compound, space group, system, functional, remark, result, experiment
zinc thioaluminate (ZnAl2S4), "I41/a, tetragonal", -, r2SCAN, -, volume 25.6 Å³/atom, ZnAl2S4 (Fd-3m): volume 17.88 Å³/atom (diffraction)
YCo4P3, P4/mmm, -, r2SCAN, -, formation energy -0.77 eV/atom, -
Na2CoGeO4, Pc, -, PBE, -, density 3.63 g/cm³; energy above competing phases 64 meV/atom; cohesive energy 4.42 eV/atom, -
Cs2TlSrBr5, "Cmc21, orthorhombic", -, r2SCAN, -, volume 42.4 Å³/atom, -
ScZrAs2, "P4/mmm, tetragonal", -, r2SCAN, -, shear modulus 68 GPa; Young's modulus 170 GPa, -
KMn4AsTe3, "Cmcm, orthorhombic", -, r²SCAN+rVV10, -, largest atomic moment 4.04 μB; magnetisation 0.00 T; lead of parallel spins over the best other order -392.5 meV per magnetic atom, -
Y2Mn2Co15, "P63/mmc, hexagonal", -, r2SCAN, -, largest atomic moment 3.44 μB; magnetisation 1.51 T; size of the spin polarisation at Fermi level 62 %; lead of parallel spins over the best other order 103 meV per magnetic atom, -
lithium peroxide (Li2O2), "P21/c, monoclinic", element: Li, r2SCAN, -, binding energy of the loosest Li atom 3.81 eV; voltage for the loosest Li atom 3.81 V; volume that the loosest Li atom takes up -4.8 Å³; change of the cell's net moment with one Li atom removed 1 μB, -
U4MoSi3, "I4/mcm, tetragonal", -, r2SCAN, -, net magnetic moment 0.00 μB/atom, -
CoU2O6, "P321, trigonal", -, r²SCAN+U, -, net magnetic moment 0.11 μB/atom, -
monoclinic dicopper tin trisulfide, -, -, HSEsol, -, calculated least direct gap 0.75 eV; density 4.83 g/cm³; energy above competing phases -20 meV/atom, "density 4.708 g/cm³ (monoclinic, single crystal, X-ray density)"
potassium phosphide (K3P), "P63/mmc, hexagonal", -, G0W0@r²SCAN, -, calculated least direct gap by G0W0 with spin-orbit coupling 1.10 eV; calculated excess of the least direct gap over the band gap by G0W0 with spin-orbit coupling 0.05 eV, -
UPtSb, "Imm2, orthorhombic", -, PBE, -, density 13.44 g/cm³; energy above competing phases 104 meV/atom; cohesive energy 5.34 eV/atom; states at Fermi level 1.63 per eV per atom, -
post-perovskite NaIrO3, -, -, r²SCAN+rVV10, the magnetic order is undecided, largest atomic moment 0.06 μB; magnetisation 0.03 T; size of the spin polarisation at Fermi level 7 %; lead of parallel spins over the best other order 0.0 meV per magnetic atom, -
Ca3PdBr4, P-3m1, -, r²SCAN+rVV10, -, mass that the first step gives off as Br 14.6 %, -
Sr4HgCdPb2, R-3m, -, r2SCAN, -, volume 33.3 Å³/atom, -